At the HSEsol level, Gd$_{3}$S$_{2}$F$_{4}$ (No. 139) (+3% [001] uniaxial strain, lateral dimensions fixed) shows a magnetic moment of 2.34 μ_B/atom.

At the DFT-r2SCAN level, MnGe$_{2}$ (No. 12) shows a magnetic moment of 0.26 μ_B/atom.

At the MS-B86bl level, Mn$_{2}$CoGa (No. 123) shows a magnetic moment of 2.03 μ_B/atom. As measured, Mn2CoGa (F-43m) has a saturation moment per atom of 0.505 μB (polycrystal, SQUID magnetometry at 5 K in 5 T).

At the OFR2 level, EuAg$_{2}$Si$_{2}$ (No. 139) shows a magnetic moment of 1.35 μ_B/atom.

At the DFT-PBEsol level, SrLaVO$_{4}$ (No. 63) shows a magnetic moment of 0.26 μ_B/atom.

According to vdW-DF-C09, ordered Mo$_{0.5}$W$_{0.5}$Al$_{3}$ (No. 12) has a magnetic moment of 0.02 μ_B/atom.

At the DFT-PBEsol level, KUCuS3 (Cmcm) (+1% uniaxial strain along [001]) shows a magnetic moment of 0.33 μ_B/atom.

At the DFT (LDA) level, TiVSn$_{2}$S$_{8}$ (No. 10) shows a magnetic moment of 0.06 μ_B/atom.

At the DFT-PBEsol level, NdNiO$_{2}$ (No. 123) shows a magnetic moment of 0.75 μ_B/atom.

At the DFT (LDA) level, V$_{2}$CrMo (No. 123) (fixed V$_{2}$CrMn cell) shows a magnetic moment of 0.00 μ_B/atom.

At the PBEsol+SOC level, ZrRuCoAl (F-43m) (on the lattice of ZrRuCoGa) shows a magnetic moment of 0.00 μ_B/atom.

According to DFT-HSE06, Ba$_{3}$FeTa$_{2}$O$_{9}$ (No. 164) ((0001) plane strained biaxially by +1.5%) has a magnetic moment of 0.27 μ_B/atom.

At the DFT-PBEsol level, FeCu$_{2}$ (No. 69) ((001) plane strained biaxially by +0.75%) (remark: not the ground state) shows a magnetic moment of 0.00 μ_B/atom.

At the MS-PBEl level, NbRhCo$_{4}$ (No. 216) (↑↑↓↓) shows a magnetic moment of 0.00 μ_B/atom.

At the DFT-PBEsol level, MoV3O8 (P2/m) shows a magnetic moment of 0.32 μ_B/atom.

At the DFT-r2SCAN level, FePd$_{2}$Co$_{2}$Pt$_{4}$ (No. 8) shows a magnetic moment of 1.04 μ_B/atom.

According to DFT-r2SCAN, LuCrO$_{4}$ (No. 15) has a magnetic moment of 0.17 μ_B/atom.

At the DFT (LDA) level, VSn$_{2}$PtTe$_{8}$ (No. 164) shows a magnetic moment of 0.13 μ_B/atom.

According to PBEsol+SOC, V$_{2}$CrGaO$_{6}$ (No. 146) has a magnetic moment of 0.10 μ_B/atom.

At the LDA (VWN) level, UPt$_{2}$In (No. 139) shows a magnetic moment of 0.00 μ_B/atom.

According to r2SCAN+rVV10, CoNi$_{2}$Ga (No. 123) has a magnetic moment of 0.55 μ_B/atom.

According to BEEF-vdW, CuZn4O5 (Immm) has a magnetic moment of 0.10 μ_B/atom.

At the LAK level, NiWO4 (P2/c) shows a magnetic moment of 0.33 μ_B/atom.

At the TASK level, Nb$_{2}$V$_{2}$S$_{5}$Se$_{3}$ (No. 156) (at 3 gigapascals) shows a magnetic moment of 0.19 μ_B/atom.